{"compound": "orthorhombic Ge2ZrTiO8", "space_group": "Cmm2, orthorhombic", "method": "LAK", "theoretical energy gap [eV]": 2.52}
{"compound": "monoclinic InGaY4Sb6", "space_group": "Cm, monoclinic", "method": "HSE06 hybrid DFT", "theoretical energy gap [eV]": 0.00}
{"compound": "rhombohedral Mg3ZnGe2O8", "space_group": "R-3m, rhombohedral", "system": "lattice parameters set to Mg3ZnSi2O8 values", "method": "HSE06 hybrid DFT", "theoretical energy gap [eV]": 4.86}
{"compound": "tetragonal Cu3Sc3SiSe8", "space_group": "P-4, tetragonal", "method": "r²SCANh", "theoretical energy gap [eV]": 2.11}
{"compound": "stishovite (silica)", "space_group": "P4_2/mnm, tetragonal", "method": "LAK", "theoretical energy gap [eV]": 6.60, "observed": "optical gap = 8.75 eV (single crystal, 290 K, optical absorption threshold)"}
{"compound": "rhombohedral Cd2InAl3O8", "space_group": "R-3m, rhombohedral", "method": "HSE06 hybrid DFT", "theoretical energy gap [eV]": 3.54}
{"compound": "tetragonal ZrTiPt2Si2", "space_group": "P-4m2, tetragonal", "system": "-2.4% (100) biaxial strain, out-of-plane dimension fixed", "method": "HSE06 hybrid DFT", "theoretical energy gap [eV]": 1.71}
{"compound": "rhombohedral InBP2", "space_group": "R3m, rhombohedral", "system": "uniaxial strain ε = -1.2% along [1-100]", "method": "HSE06 hybrid DFT", "theoretical energy gap [eV]": 0.45}
{"compound": "Ti5Ir3", "space_group": "P4/mmm", "method": "r2SCAN meta-GGA", "theoretical energy gap [eV]": 0.00}
{"compound": "TaSi7C2Ge6", "space_group": "Imm2", "method": "GFN1-xTB (tight binding)", "theoretical energy gap [eV]": 0.00}
{"compound": "monoclinic NaAl2S3I", "space_group": "Cm, monoclinic", "system": "-2.25% (001) biaxial strain, out-of-plane dimension fixed", "method": "DD-r²SCANH", "theoretical energy gap [eV]": 4.55}
{"compound": "K2CaZn2Te4", "space_group": "C2/m", "method": "r²SCANh", "theoretical energy gap [eV]": 2.21}
{"compound": "tetragonal Bi3S3O2", "space_group": "I4/mmm, tetragonal", "system": "uniaxial strain ε = +3% along [100]", "method": "HSE06+D3(BJ)", "theoretical energy gap [eV]": 0.39}
{"compound": "SrBe2P2", "space_group": "I4/mmm", "method": "HSE03", "theoretical energy gap [eV]": 1.15}
{"compound": "orthorhombic RhPt2Cu", "space_group": "Pmmm, orthorhombic", "system": "lattice parameters set to CoPt2Cu values", "method": "HSE06 hybrid DFT", "theoretical energy gap [eV]": 0.00}
{"compound": "NaSr2NSe", "space_group": "P4/mmm", "method": "LMBJ", "theoretical energy gap [eV]": 1.15}